Li6Au2IBr3 [C2] by GGA-PBEsol => volume 20.4 Å3/atom
LaRu2Ga2 [I4/mmm] by r²SCAN => volume 18.8 Å3/atom
rhombohedral WCu5 [R32] by SevenNet-0 (machine-learned potential) => volume 12.8 Å3/atom
orthorhombic Ga3AlPAs3 [Amm2], biaxially strained by +1.5% in the (001) plane by PBEsol+D3(BJ) => volume 22.1 Å3/atom
tetragonal LaIn3 [I4/mmm] by LDA => volume 26.0 Å3/atom
cubic Si7Ge [P-43m] by GGA-PBEsol => volume 20.3 Å3/atom
SrSi2-type barium silicide, biaxially strained by +2% in the (111) plane by r²SCAN => volume 26.3 Å3/atom [expt.: unstrained BaSi2 (P-3m1): volume 25.20 Å³/atom (diffraction)]
cubic VFeCoGa [F-43m] by r²SCAN (remark: doubtful) => volume 11.6 Å3/atom
high-pressure clinoenstatite (MgSiO3) [C2/c], at 8 GPa by r²SCAN => volume 9.5 Å3/atom [expt.: MgSiO3 (Pbca) at ambient pressure: volume 10.42 Å³/atom (diffraction)]
RhGeO4 [Cmmm] by LDA => volume 9.8 Å3/atom
tetragonal bismuth oxytelluride [I4/mmm], biaxially strained by +1.6% in the (001) plane by HSE => volume 20.5 Å3/atom
Ta5Pd2 [I4/mmm] by HSE => volume 17.1 Å3/atom
rhombohedral Pb3Ge2S3Se2 [R3m] by OFR2 => volume 24.3 Å3/atom
NbAl [P-6m2] by SG4 => volume 16.9 Å3/atom
tetragonal CaMgZn2Cd [I-4m2] by HSE => volume 22.6 Å3/atom
trigonal SrInGeH [P3m1] by HSE => volume 22.0 Å3/atom
AgCoSeS [Cm] by r²SCAN => volume 18.5 Å3/atom
monoclinic BaCa3CdTe5 [Cm] by PET-OMAD-S+D3(BJ) (machine-learned potential) => volume 30.8 Å3/atom
rhombohedral Ag8SF6 [R-3], biaxially strained by +0.5% in the (10-10) plane by GGA-PBEsol => volume 15.5 Å3/atom
Sr2PbO4-type dicadmium stannate by GGA-PBEsol => volume 12.6 Å3/atom [expt.: volume 12.51 Å³/atom (diffraction)]
orthorhombic W5Ag [Cmmm], biaxially strained by -2% in the (001) plane by r2SCAN+D3(BJ)+SOC => volume 15.6 Å3/atom
tetragonal Ti2FeIr2PdAl2 [P-4m2], biaxially strained by +1% in the (001) plane by r²SCAN => volume 14.0 Å3/atom
CsAlF4 [P4/mmm] by BEEF-vdW => volume 16.2 Å3/atom [expt.: CsAlF4 (P-62m): volume 16.12 Å³/atom (diffraction)]
rhombohedral BaCaCuAl [R3m] by GGA-PBEsol => volume 31.8 Å3/atom
Mg2PN3 [Cmc21], +2% biaxial strain in the (100) plane by GGA-PBEsol => volume 11.1 Å3/atom [expt.: unstrained Mg2PN3 (Cmc21): volume 10.87 Å³/atom (diffraction)]
triclinic CuAuCdGeS3Te [P1], at 1 GPa by r2SCAN+D3(BJ) => volume 22.2 Å3/atom
orthorhombic Hf2WN3 [Immm] by HSE => volume 11.0 Å3/atom
orthorhombic MoPAs [Cmc21] by r²SCAN => volume 15.8 Å3/atom
WTi2C3 [Cm] by HSE => volume 10.5 Å3/atom
hexagonal BaLiSn [P63/mmc] by HSEsol+SOC => volume 31.7 Å3/atom
NiAs-type aluminum monophosphide by r²SCAN => volume 16.0 Å3/atom
tetragonal ZnAl2SnAs4 [I-42m] by vdW-DF3-opt1 => volume 23.8 Å3/atom